Computed values

At the PW91 level, HfSiO₄ in P4̄m2, no. 115 (under an applied pressure of 20 GPa) shows a calculated smallest direct gap of 2.507 eV. According to HSE06@PBE, InAlN2 in P-6m2 (at 8 GPa) has a calculated smallest direct gap of 2.747 eV. In the lab, Al0.5In0.5N (alloy, wurtzite, P63mc) shows an optical gap of 2.56 eV (film, sputtered on sapphire, degenerate n-type 10^20-10^21 cm-3, Burstein-Moss shifted). According to WC, RbLaS₂ in R3̄m, no. 166 (-1% biaxial strain parallel to (0001)) has a calculated smallest direct gap of 2.640 eV. According to PBE+rVV10L, rock-salt PbSe in Fm-3m (-2% biaxial strain in the (001) plane) has a calculated smallest direct gap of 0.187 eV. Measurements on unstrained PbSe (rocksalt, Fm-3m) find a smallest direct gap of 0.29 eV (300 K, direct). At the DFT-r2SCAN level, a sheet of HfSTe (-1.2% biaxial strain in its plane) (remark: doubtful: the gap is so narrow that the bands may be crossed or inverted) shows a calculated smallest direct gap of 0.824 eV. At the DFT-PBE level, SrPbTi₂O₆ in I4̄2m, no. 121 (+1% biaxial strain parallel to (001)) shows a calculated smallest direct gap of 1.930 eV. At the HSE06@PBE level, GeHfO₃ in Amm2, no. 38 shows a calculated smallest direct gap of 4.246 eV. At the optB88-vdW level, ordered Ga₀.₅In₁.₅O₃ in Pm, no. 6 shows a calculated smallest direct gap of 1.080 eV. At the AM05 level, CdZnSSe in P3m1 shows a calculated smallest direct gap of 1.115 eV. When Cd0.5Zn0.5S0.5Se0.5 (wurtzite, P63mc) is measured, the band gap is 2.45 eV (film, 300 K, optical transmission). At the GW (G0W0@PBE) level, MgCdPI in P3m1, no. 156 (+1% biaxial strain parallel to (0001)) shows a calculated smallest direct gap of 1.114 eV. At the DFT-PBE level, LaNbO₄ in P2₁/c, no. 14 shows a calculated smallest direct gap of 2.170 eV. In the lab, LaNbO4 (monoclinic fergusonite, C2/c) shows a band gap of 4.35 eV (powder, UV-vis diffuse reflectance). According to DFT-PBEsol, ordered Ga₀.₅Al₀.₅N in P3m1, no. 156 has a calculated smallest direct gap of 2.645 eV.